compound	space group	system	theory	result	observed
La6RuBi2	P-62m	-	r2SCAN+rVV10	crystal elongation from the Wulff construction 1.07; flatness of the crystal's equilibrium form 1; proportion of the equilibrium particle surface occupied by the dominant facet type 32 %; average surface energy γ_avg of the Wulff particle 0.88 J/m^2; E_form (5 nm NP) -0.469 eV/atom; Wulff crystal sphericity 0.97	-
Sc5GeS4	I4/m	-	r2SCAN+rVV10	cell volume per atom 18 Å³/atom	-
Mn2Co3Al	Cmmm	-	DFT (r2SCAN)	cell volume per atom 11 Å³/atom	-
BSb	F-43m	-	DFT (r2SCAN)	calculated E_gap 0.9 eV	-
LiSc4Pt3	I4/mmm	-	DFT (r2SCAN)	calculated density 8.99 g/cc; energy relative to competing phases 1 meV per atom; energy of cohesion 5.42 eV/atom; N(E_F) 0.46 per eV per atom	-
stannite Cu2ZnSiTe4	-	(001) surface plane	DFT (r2SCAN)	E_surf 0.4 J/m^2	-
ErNiGe	Pnma	(010) surface plane	the study of adsorption in the RPA (on RPBE's orbitals and structures)	RPA energy of CO bound to a single surface atom minus that at its lowest-energy other site 0.00 eV	-
TiGe	P213	(100) surface	DFT (r2SCAN)	E_surf 0.8 J/m^2	-
Ca4Fe9O17	P1	(01-1) surface plane	r2SCAN+U+rVV10	E_surf 1.2 J/m^2	-
SrAuGa	P213	-	r2SCAN+rVV10	cell volume per atom 26 Å³/atom	-
Sc4PdPt2	R-3m	neutral Pd vacancy	DFT (r2SCAN)	vacancy-induced change in total magnetic moment 0.00 μ_B	-
Mg5Hg3	P63/mcm	-	DFT (r2SCAN)	cell volume per atom 22 Å³/atom	volume = 21.90 Å³/atom (diffraction)